{"compound": "black orthorhombic caesium lead iodide", "method": "HSE06, corrected for spin-orbit coupling", "calculated minimum direct energy gap [eV]": 1.16}
{"compound": "K4Nb6O17", "space_group": "Pna21", "method": "PET-OMat, harmonic, on a structure that the potential relaxed and DFT didn't", "remark": "without LO-TO splitting", "ω_max(Γ) [cm^-1]": 885}
{"compound": "triclinic Cs2In2(Te4O10)(TeO3)2", "space_group": "P-1, triclinic", "method": "r2SCANh", "calculated minimum direct energy gap [eV]": 4.38}
{"compound": "chalcopyrite copper gallium telluride", "method": "SCAN", "elastic tensor component C33 [GPa]": 78.9, "elastic tensor component C44 [GPa]": 37.9, "elastic tensor component C66 [GPa]": 38.7}
{"compound": "tetragonal HfAg", "space_group": "P4/nmm, tetragonal", "method": "r2SCANh", "volume per atom [Å^3/atom]": 19}
{"compound": "hexagonal Ti2AlN", "space_group": "P63/mmc, hexagonal", "method": "PBE0", "Debye temperature (Θ_D) [K]": 777, "measured": "Debye temperature 600 K (211 MAX phase, diffraction)"}
{"compound": "SnF4", "space_group": "I4/mmm", "method": "HSEsol", "enthalpy of formation [eV atom⁻¹]": -2.5, "measured": "formation enthalpy -1171 kJ/mol"}
{"compound": "alpha-zirconium tungstate", "method": "SCAN", "enthalpy of formation [eV atom⁻¹]": -2.7}
{"compound": "sodium β-alumina (NaAl11O17)", "method": "r2SCAN", "enthalpy of formation [eV atom⁻¹]": -3.2}
{"compound": "monoclinic zirconium triselenide", "space_group": "P21/m, monoclinic", "method": "r2SCAN-L", "calculated band gap [eV]": 0.7, "measured": "optical gap 1.1 eV (for indirect transitions, at room temperature, from a Tauc plot of absorption, on a single crystal)"}
{"compound": "orthorhombic CsYHgSe3", "space_group": "Cmcm, orthorhombic", "method": "BLYP", "enthalpy of formation [eV atom⁻¹]": -1.2}
{"compound": "zinc-blende ZnS", "space_group": "F-43m", "method": "vdW-DF2", "remark": "without LO-TO splitting", "ω_max(Γ) [cm^-1]": 235, "measured": "highest zone-centre phonon 277 cm⁻¹ (Raman scattering at room temperature)"}